Q: What does DD-r2SCANH with spin-orbit coupling give for monoclinic lithium pertechnetate (P2/c)?
A: The theoretical band gap is 3.69 eV.

Task: estimate the HSE06 hybrid DFT result for cinnabar HgTe (P3121).
Answer: theoretical band gap 1.25 eV
Experimentally, HgTe (zincblende, F-43m) has a band gap of 0.0 eV (298 K, zero-gap, direct).

Q: What does r2SCAN+U give for orthorhombic Mo1 O4 Sr2 (Immm)?
A: The theoretical band gap is 0.00 eV.
In experiments on Mo1 O4 Sr2 (I4/mmm), the band gap is 0 eV (a metal, no gap).

Q: What does HSE06 hybrid DFT give for trigonal Bi1 Br2 Ca1 (P-3m1)?
A: The theoretical band gap is 1.10 eV.

Q: What does HSE06 hybrid DFT give for orthorhombic F6 Hg2 Lu1 Na1 (Cmcm)?
A: The theoretical band gap is 2.79 eV.

Task: estimate the r2SCAN+U result for cubic F3 Fe1 He1 (Pm-3m).
Answer: theoretical band gap 4.29 eV

Task: estimate the HSE06 with spin-orbit coupling result for NaSbSe2 (P4122).
Answer: theoretical band gap 0.97 eV
Measurements on NaSbSe2 (Fm-3m) find a band gap of 1.3 eV (298 K, approximate).

Q: What does HSE06 hybrid DFT give for orthorhombic Ba1 Cd1 S2 (Pnma)?
A: The theoretical band gap is 2.78 eV.